DFT results

MACE-MPA-0 (machine-learned potential) run on In2Al3As5 (space group R-3m) (remark: without LO-TO splitting) finished: maximum zone-center phonon frequency (no LO-TO splitting) = 226 cm⁻¹
hybrid DFT (HSE06) run on Pd2In3 (space group P-3m1), -1.6% biaxial strain in the (0001) plane finished: cell volume per atom = 20 Å3/atom
DFT (LDA) run on tetragonal Cu₂MnSbS₄ (space group #121) finished: net magnetic moment μ = 0.5 Bohr magnetons per atom
GFN1-xTB (tight binding) run on Ga5AlP2As4 (space group R3), +3.6% uniaxial strain along [1-100], other dimensions held finished: softest optical mode frequency at q = 0 (negative if unstable) = 56.26 cm⁻¹
HISS run on rhombohedral AgCuF₆ (space group #148), -1.2% equibiaxial strain in (112̄0) finished: net magnetic moment μ = 0.0 Bohr magnetons per atom
DFT (r2SCAN) run on HgCd3STe3 (space group Amm2) (remark: doubtful: the gap is so narrow that the bands may be crossed or inverted) finished: calculated bandgap energy = 0.1 eV
hybrid DFT (HSE06) run on HfMoGe (space group Pnma), -0.5% biaxial strain in the (010) plane finished: cell volume per atom = 17 Å3/atom
rev-vdW-DF2 run on S (space group Cmme), at 8 GPa (remark: without LO-TO splitting) finished: maximum zone-center phonon frequency (no LO-TO splitting) = 731 cm⁻¹ [experimental value: S (Fddd) at ambient pressure: highest zone-centre phonon = 476.8 cm⁻¹ (vibrational spectroscopy below 20 K)]
DFT-PBEsol run on monoclinic Bi₂TlO₄F (space group #12), with the lattice vectors of Bi₂InO₄F finished: softest optical mode frequency at q = 0 (negative if unstable) = 58.21 cm⁻¹, relative permittivity εr (electronic contribution, averaged over directions) = 6.694, n_avg (long-wavelength limit, mean over directions) = 2.587
optB88-vdW run on rhombohedral LaIr (space group #166) finished: cell volume per atom = 29 Å3/atom
PET-MAD-S 1.6 (machine-learned potential) run on cubic ZrV₃ (space group #225), with the lattice vectors of TiV₃ finished: softest optical mode frequency at q = 0 (negative if unstable) = 179.7 cm⁻¹
vdW-DF2 run on rhombohedral MgPb₄SSe₄ (space group #160) finished: direction-averaged hole mass mh (harmonic mean) = 0.861 m_e